{"compound": "LuPO4", "space_group": "P6_222", "lab value": "LuPO4 (I41/amd): formation enthalpy = -1956 kJ/mol (powder, 298.15 K, oxide-melt solution calorimetry)", "method": "PBE+D3(BJ)", "remark": "doubtful: it includes the strain energy of another functional's geometry", "energy of formation [eV/atom]": -2.92}
{"compound": "TaZrS4", "space_group": "P2/m", "method": "PBE+D3(BJ)", "volume [Å³/atom]": 19.9}
{"compound": "Fe2MnPdNi4", "space_group": "Pmmm", "method": "PET-OMat-S (machine-learned potential)", "remark": "not the ground state", "volume [Å³/atom]": 12.1}
{"compound": "IrPt3Ni4Si8", "space_group": "Pm", "system": "uniaxial strain ∥ [100]: +0.8%", "method": "GGA-PBE", "density of states within about 0.4 eV of the Fermi level [states/eV per atom]": 0.277}
{"compound": "vacancy-ordered double perovskite Cs2ZrCl6", "lab value": "volume = 31.50 Å³/atom (diffraction)", "method": "GGA-PBE", "volume [Å³/atom]": 34.7}
{"compound": "SnGe", "space_group": "F-43m", "system": "-3% biaxial strain in the (001) plane", "method": "PET-OMAD-S (machine-learned potential)", "lowest optical phonon at the zone centre (negative if imaginary) [cm⁻¹]": 233.3}
{"compound": "ordered AlAs0.75Sb0.25", "space_group": "Cm", "system": "+3% biaxial strain parallel to (010)", "method": "GFN1-xTB (tight binding)", "energy relative to the unstrained cell [meV/atom]": 14.79, "mean in-plane stress, positive in tension [GPa]": 3.402}
{"compound": "ordered Sc0.5Ga0.25Al0.25N", "space_group": "Imm2", "system": "uniaxial strain ∥ [010]: +1%", "method": "MACE-MPA-0+D3(BJ) (machine-learned potential)", "volume [Å³/atom]": 10.3}
{"compound": "NaBiV4O12", "space_group": "P-1", "system": "at 5 GPa", "method": "GGA-PBEsol", "theoretical smallest direct gap [eV]": 1.348}
{"compound": "ordered W0.75Mo0.25Se2", "space_group": "P-6m2", "system": "cell parameters taken from W3MoS8", "method": "GGA-PBEsol", "hole mass (harmonic mean over directions) [m_e]": 0.919}
{"compound": "ordered Hg0.5Mg0.25Zn0.25S", "space_group": "P3m1", "system": "P3m1 ordered phase, 10% dissimilar pairs", "method": "GGA-PBEsol", "density [g/cm³]": 5.556, "mean distance to the nearest neighbour [Å]": 2.438, "lattice constant a [Å]": 4.020, "lattice constant c [Å]": 26.44}
{"compound": "wurtzite ZnSe", "method": "PBE+D3(BJ)", "lowest optical phonon at the zone centre (negative if imaginary) [cm⁻¹]": 44.22}
{"compound": "K2Au3", "space_group": "Immm", "system": "+3.6% biaxial strain parallel to (001)", "method": "r²SCAN", "remark": "doubtful", "longest distance from K to its first shell of neighbours [Å]": 3.979}
{"compound": "alpha-CdSO4", "space_group": "Pmn2_1", "method": "HSE06@PBE", "theoretical smallest direct gap [eV]": 5.479}
{"compound": "PbGe3", "space_group": "P3m1", "method": "DFT-LDA", "energy of formation [eV/atom]": 0.20}
{"compound": "Fe3Co4Ni2Si3", "space_group": "P-3m1", "method": "MACE-MPA-0 (machine-learned potential)", "shear modulus (Hill average) [GPa]": 49.88, "Young's modulus (Hill average) [GPa]": 138.8, "elastic constant C11 [GPa]": 349.8, "elastic constant C12 [GPa]": 166.1, "elastic constant C13 [GPa]": 123.8, "elastic constant C33 [GPa]": 395.2}
{"compound": "LiInHf2O6", "space_group": "R3", "system": "-2% uniaxial strain along [0001]", "method": "PBE0@PBE", "theoretical smallest direct gap [eV]": 6.678}
{"compound": "Cd5HgS2Se4", "space_group": "P3m1", "system": "+0.8% biaxial strain in the (0001) plane", "method": "GGA-PBE", "theoretical band gap [eV]": 0.23}
{"compound": "wurtzite AlSb", "space_group": "P6_3mc", "system": "-0.75% biaxial strain parallel to (0001)", "lab value": "unstrained AlSb (sphalerite, F-43m): band gap = 1.58 eV (300 K, indirect)", "method": "PBE0", "theoretical band gap [eV]": 2.33}
{"compound": "Hf2ZrSnO8", "space_group": "P1", "system": "+2.4% uniaxial strain along [001]", "method": "GGA-PBEsol", "lattice constant a [Å]": 5.054, "lattice constant b [Å]": 5.106, "lattice constant c [Å]": 5.493, "density [g/cm³]": 8.211, "mean distance to the nearest neighbour [Å]": 2.039, "shortest distance from Zr to its first shell of neighbours [Å]": 2.039}
{"compound": "ordered MoS0.5Te1.5", "space_group": "P3m1", "system": "P3m1 ordered phase, 18% dissimilar pairs", "method": "rev-vdW-DF2", "volume [Å³/atom]": 23.5}
{"compound": "Y2CdP2Br2", "space_group": "R3m", "method": "GGA-PBE", "theoretical band gap [eV]": 0.43}
{"compound": "Fe3Ni2", "space_group": "C2/m", "system": "uniaxial strain ∥ [001]: -0.75%", "lab value": "unstrained Fe0.6Ni0.4 (alloy, Fm-3m): ordered moment = 2.44 μB (polycrystal, for Fe, 298 K, disordered, neutron scattering)", "method": "GGA-PBE", "density of states within about 0.2 eV of the Fermi level [states/eV per atom]": 1.053, "spin polarisation near the Fermi level [%]": -59.47, "largest spin moment on one atom [μB]": 2.619, "energy relative to the unstrained cell [meV/atom]": 0.728, "uniaxial stress, positive in tension [GPa]": -2.464}
{"compound": "Co3NiSi8", "space_group": "Pm-3m", "system": "-3% biaxial strain parallel to (110)", "method": "PW91", "remark": "doubtful", "density of states within about 0.4 eV of the Fermi level [states/eV per atom]": 0.281}
{"compound": "MoWS4", "space_group": "P-6m2", "method": "rVV10", "elastic constant C33 [GPa]": 57.00, "elastic constant C44 [GPa]": 14.05, "Poisson's ratio (Hill average)": 0.238}
{"compound": "LuYAg6", "space_group": "R-3m", "method": "GGA-PBEsol", "density of states within about 0.2 eV of the Fermi level [states/eV per atom]": 0.556}
{"compound": "HfTi2IrSi4", "space_group": "Pm", "system": "-1.5% biaxial strain parallel to (001)", "method": "GGA-PBEsol", "density of states within about 0.2 eV of the Fermi level [states/eV per atom]": 0.498, "energy relative to the unstrained cell [meV/atom]": 4.904, "mean in-plane stress, positive in tension [GPa]": -3.349}
{"compound": "VNi2Si", "space_group": "Fm-3m", "method": "GGA-PBEsol", "remark": "without LO-TO splitting", "top optical phonon [cm-1]": 301}
{"compound": "Sc4AlN5", "space_group": "I4/mmm", "method": "PET-OMAD-S (machine-learned potential)", "bulk modulus [GPa]": 199}
{"compound": "ordered TaAs0.5P0.5", "space_group": "P-6m2", "method": "GGA-PBE", "remark": "without LO-TO splitting", "top optical phonon [cm-1]": 366}
{"compound": "Pb2HfSnO6", "space_group": "P4/mmm", "system": "P = 10 GPa", "method": "r²SCAN", "change in volume [%]": -4.886}
{"compound": "Fe2RhCo", "space_group": "Cmcm", "method": "GGA-PBE", "longest distance from Rh to its first shell of neighbours [Å]": 2.932}